Simulation summary

anatase (titanium(IV) oxide), [100] axis strained uniaxially by -1.5% | hybrid DFT (HSE06) | cell volume per atom: 11 Å3/atom; vs observed: unstrained TiO2 (I41/amd): volume = 11.17 Å³/atom (diffraction)
Ba2VO3 in C2/m | PET-OMat-S (machine-learned potential) | bulk modulus B: 85 GPa